Computed values

Within DFT-LDA, Si4GeC3 (P-43m) (remark: doubtful) is found to have an electronic density of states near the Fermi level (within about 0.4 eV) of 0.108 states/eV per atom.
Within DFT (PBE), In substituting for Pb in alpha-PbF2 (Pnma) (25% In) is found to have a calculated maximum gap around the Fermi energy of 2.232 eV and a calculated occupied-unoccupied gap of 0.000 eV. In the lab, undoped PbF2 (cubic, Fm-3m) shows a band gap of 5.0 eV.
The (111) surface of bcc Fe (Im-3m) (8.2 Å film) was studied in DFT (PBEsol), where its electronic density of states near the Fermi level (within about 0.2 eV) equals 1.106 states/eV per atom, its spin polarization near the Fermi level equals 6.11 % and its maximum site-projected spin moment equals 2.827 Bohr magnetons.
The (111) surface plane of cubic Cu2O (Pn-3m) (9.8 Å film) was studied in RPBE, where its VBM depth below vacuum equals 4.58 eV. In experiments on it, the ionisation energy is 5.78 eV ((111) face, 90 K, 6 eV laser photoemission).